Calculated properties

## BaMg2LaMn (No. 123)
AM05 results
magnetic moment per atom: 0.32 μB per atom

## 21R-carborundum, under 4 GPa pressure
GFN1-xTB (tight binding) results
volume per atom: 11.1 Å^3/atom
measured: SiC (P3m1) at ambient pressure: volume = 10.35 Å³/atom (diffraction)

## BaAg2Si (No. 160)
DFT-r2SCAN results
ρ_calc: 6.106 g/cm³
mean distance to the closest neighbouring atom: 2.837 angstrom
lattice parameter a: 4.566 angstrom
unit-cell parameter c: 17.22 angstrom
average Ag-site bond length (6 nearest neighbors): 2.734 angstrom

## Sc4BiS3 (No. 139), uniaxial strain ε = +2% along [110]
PET-OMAD-S (machine-learned potential) results
volume per atom: 19.7 Å^3/atom